Simulation summary

Compound; Space group; System; Functional; Remark; Result; experiment
ScAlCO; #166; -; r2SCAN; -; "lattice parameter along the a axis 3.269 angstrom; c 30.08 angstrom; ρ_calc 3.576 g/cm^3; ⟨d_NN⟩ 1.989 angstrom"; a = 3.26, c = 30.116 Å (293 K, X-ray diffraction)
chalcopyrite silver aluminum ditelluride; -; (110) biaxial strain, ε = -1.6%; r2SCAN; -; "lattice parameter along the a axis 6.373 angstrom; c 11.90 angstrom; ρ_calc 5.361 g/cm^3; ⟨d_NN⟩ 2.656 angstrom; shortest Al–neighbor distance in the first coordination shell 2.616 angstrom; longest Al–X distance (X = first-shell neighbor) 2.627 angstrom"; unstrained AgAlTe2 (chalcopyrite, I-42d): a = 6.309, c = 11.85 Å (298 K)
MoBr6; #148; P = 8 GPa; r2SCAN+rVV10; -; "lattice parameter along the a axis 5.888 angstrom; c 16.21 angstrom; ρ_calc 5.888 g/cm^3; ⟨d_NN⟩ 2.427 angstrom; shortest Mo–neighbor distance in the first coordination shell 2.427 angstrom; longest Mo–X distance (X = first-shell neighbor) 2.427 angstrom"; -
MoRuAl; #107; -; r2SCAN; -; "lattice parameter along the a axis 2.947 angstrom; c 9.796 angstrom; ρ_calc 8.747 g/cm^3; ⟨d_NN⟩ 2.599 angstrom"; -
Ag2CdGeSeTe3; #8; +2% axial strain in the [100] direction; r2SCAN; -; "lattice parameter along the a axis 8.953 angstrom; b 8.891 angstrom; c 7.605 angstrom; ρ_calc 5.800 g/cm^3; ⟨d_NN⟩ 2.592 angstrom; shortest Se–neighbor distance in the first coordination shell 2.413 angstrom"; -
magnesium boronitride (Mg3BN3); #123; -; r2SCAN; -; "lattice parameter along the a axis 3.085 angstrom; c 7.841 angstrom; ρ_calc 2.798 g/cm^3; ⟨d_NN⟩ 1.751 angstrom"; Mg3BN3 (tetragonal, high-pressure phase): density = 2.75 g/cm³
Ag2ZnSiO4; #121; -; r2SCAN; -; "lattice parameter along the a axis 4.324 angstrom; c 10.95 angstrom; ρ_calc 6.055 g/cm^3; ⟨d_NN⟩ 1.860 angstrom"; -
Mg2LiInSe4; #8; -; r2SCAN; -; "lattice parameter along the a axis 15.46 angstrom; b 4.212 angstrom; c 7.325 angstrom; ρ_calc 3.837 g/cm^3; ⟨d_NN⟩ 2.548 angstrom; interaxial angle β in the conventional cell 118.0 deg"; -
YCoAl2; #63; -; r2SCAN; -; "lattice parameter along the a axis 4.003 angstrom; b 10.16 angstrom; c 6.947 angstrom; ρ_calc 4.745 g/cm^3; ⟨d_NN⟩ 2.536 angstrom; shortest Al–neighbor distance in the first coordination shell 2.453 angstrom"; -
Pb2Sn2SSe3; Pmm2; -; r2SCAN; -; "lattice parameter along the a axis 4.255 angstrom; b 6.083 angstrom; c 8.648 angstrom; ρ_calc 6.831 g/cm^3; ⟨d_NN⟩ 2.916 angstrom"; -
ScGaAl2N4; #6; P = 16 GPa; r2SCAN; -; "lattice parameter along the a axis 4.897 angstrom; b 3.153 angstrom; c 5.567 angstrom; ρ_calc 4.340 g/cm^3; ⟨d_NN⟩ 1.869 angstrom; shortest Ga–neighbor distance in the first coordination shell 1.909 angstrom"; -
silver tetrachlorogallate (AgGaCl4); #82; -; HSE06; doubtful: two programs disagree under PBEsol; lattice parameter along the a axis 6.082 angstrom; -
ordered Si0.5Ge0.25Sn0.25; #160; (0001) biaxial strain, ε = +2.4%; r2SCAN; -; "lattice parameter along the a axis 4.172 angstrom; c 19.96 angstrom; ρ_calc 4.100 g/cm^3; ⟨d_NN⟩ 2.473 angstrom; shortest Sn–neighbor distance in the first coordination shell 2.594 angstrom; longest Sn–X distance (X = first-shell neighbor) 2.607 angstrom"; -
SrBrI; #12; -; rVV10; -; "lattice parameter along the a axis 15.02 angstrom; b 4.679 angstrom; c 8.043 angstrom; ρ_calc 3.980 g/cm^3; ⟨d_NN⟩ 3.144 angstrom; mean nearest-neighbour (NN) distance of bromine for a coordination number of 3 3.070 angstrom"; -
ordered Hg0.2Zn0.8S; #82; (001) biaxial strain, ε = +1.6%; r2SCAN; -; "lattice parameter along the a axis 8.809 angstrom; c 5.389 angstrom; ρ_calc 4.943 g/cm^3; ⟨d_NN⟩ 2.366 angstrom; shortest Zn–neighbor distance in the first coordination shell 2.344 angstrom; longest Zn–X distance (X = first-shell neighbor) 2.356 angstrom"; -
TeAsCl; #186; -; HSE06+D3; -; "lattice parameter along the a axis 3.871 angstrom; c 12.38 angstrom; ρ_calc 4.922 g/cm^3; ⟨d_NN⟩ 2.744 angstrom"; -
Mn2Ge; P63/mmc; +0.5% biaxial strain in the (0001) plane; r2SCAN; -; "lattice parameter along the a axis 4.267 angstrom; c 5.279 angstrom; ρ_calc 7.281 g/cm^3; ⟨d_NN⟩ 2.522 angstrom; shortest Ge–neighbor distance in the first coordination shell 2.464 angstrom; longest Ge–X distance (X = first-shell neighbor) 2.795 angstrom"; -
Nb10SnPb; C2/m; -1.5% uniaxial strain along [100]; r2SCAN; -; "lattice parameter along the a axis 9.162 angstrom; b 7.020 angstrom; c 7.311 angstrom; ρ_calc 9.333 g/cm^3; ⟨d_NN⟩ 2.856 angstrom; shortest Nb–neighbor distance in the first coordination shell 2.846 angstrom"; -
TiSnPtS6; #146; -; r2SCAN+D3(BJ); -; "lattice parameter along the a axis 6.124 angstrom; c 17.27 angstrom; ρ_calc 4.919 g/cm^3; ⟨d_NN⟩ 2.411 angstrom; shortest S–neighbor distance in the first coordination shell 2.391 angstrom; longest S–X distance (X = first-shell neighbor) 2.580 angstrom"; -
Ti2In; Cmcm; -0.75% biaxial strain in the (001) plane; r2SCAN; -; "lattice parameter along the a axis 3.110 angstrom; b 14.44 angstrom; c 4.858 angstrom; ρ_calc 6.410 g/cm^3; ⟨d_NN⟩ 2.793 angstrom; shortest In–neighbor distance in the first coordination shell 2.857 angstrom"; -
Ta2NbSb; #131; -; r2SCAN; -; "lattice parameter along the a axis 5.284 angstrom; c 5.252 angstrom; ρ_calc 13.06 g/cm^3; ⟨d_NN⟩ 2.709 angstrom"; -
orthorhombic lanthanum orthotantalate; -; (100) biaxial strain, ε = +3%; HSE06; -; "lattice parameter along the a axis 3.887 angstrom; b 15.24 angstrom; c 5.805 angstrom; ρ_calc 7.412 g/cm^3; ⟨d_NN⟩ 2.031 angstrom; shortest La–neighbor distance in the first coordination shell 2.400 angstrom"; LaTaO4 (Cmc21): a = 3.946, b = 14.706, c = 5.664 Å (diffraction, on the paper's own axes)
Sc2ZrN3; Immm; -; r2SCAN; -; "lattice parameter along the a axis 3.203 angstrom; b 4.516 angstrom; c 9.605 angstrom; ρ_calc 5.334 g/cm^3; ⟨d_NN⟩ 2.258 angstrom"; -
Sc4C2SbTe; #187; -; PBEsol; -; "lattice parameter along the a axis 3.441 angstrom; c 13.68 angstrom; ρ_calc 5.363 g/cm^3; ⟨d_NN⟩ 2.481 angstrom"; -
platinum trifluoride (PtF3); #167; -; r2SCAN; doubtful; "lattice parameter along the a axis 5.078 angstrom; c 14.73 angstrom"; -
Pb5Se4Te; C2/m; +1.5% uniaxial strain along [001]; HSE06; -; "lattice parameter along the a axis 14.62 angstrom; b 4.390 angstrom; c 10.98 angstrom; ρ_calc 8.048 g/cm^3; ⟨d_NN⟩ 3.083 angstrom; shortest Te–neighbor distance in the first coordination shell 3.201 angstrom"; -
BaAlGaSe4; #40; -; r2SCAN; -; "lattice parameter along the a axis 11.48 angstrom; b 11.44 angstrom; c 6.251 angstrom; ρ_calc 4.449 g/cm^3; ⟨d_NN⟩ 2.540 angstrom; shortest Ga–neighbor distance in the first coordination shell 2.402 angstrom"; -
K2MgH3F; #71; -; r2SCAN; -; "lattice parameter along the a axis 3.982 angstrom; b 4.058 angstrom; c 13.44 angstrom; ρ_calc 1.904 g/cm^3; ⟨d_NN⟩ 2.220 angstrom; shortest K–neighbor distance in the first coordination shell 2.767 angstrom"; -
YAu4Sn; P6/mmm; -; r2SCAN; -; "lattice parameter along the a axis 4.766 angstrom; c 6.324 angstrom; ρ_calc 13.29 g/cm^3; ⟨d_NN⟩ 2.888 angstrom"; -
In4S2Te3Se; #1; -; HSE06; -; "lattice parameter along the a axis 7.261 angstrom; b 7.393 angstrom; c 7.468 angstrom; ρ_calc 4.929 g/cm^3; ⟨d_NN⟩ 2.554 angstrom; shortest Te–neighbor distance in the first coordination shell 2.802 angstrom"; -
rubidium iodate (RbIO3); #160; -; HSE06; -; "lattice parameter along the a axis 6.450 angstrom; c 8.024 angstrom; ρ_calc 4.487 g/cm^3; ⟨d_NN⟩ 2.061 angstrom"; a = 4.52 Å (perovskite, pseudocubic one-formula cell), density = 4.56 g/cm³
NiS6F2; #12; -; r2SCAN+rVV10; -; "lattice parameter along the a axis 7.797 angstrom; b 11.21 angstrom; c 4.045 angstrom; ρ_calc 2.865 g/cm^3; ⟨d_NN⟩ 1.963 angstrom; interaxial angle β in the conventional cell 108.6 deg"; -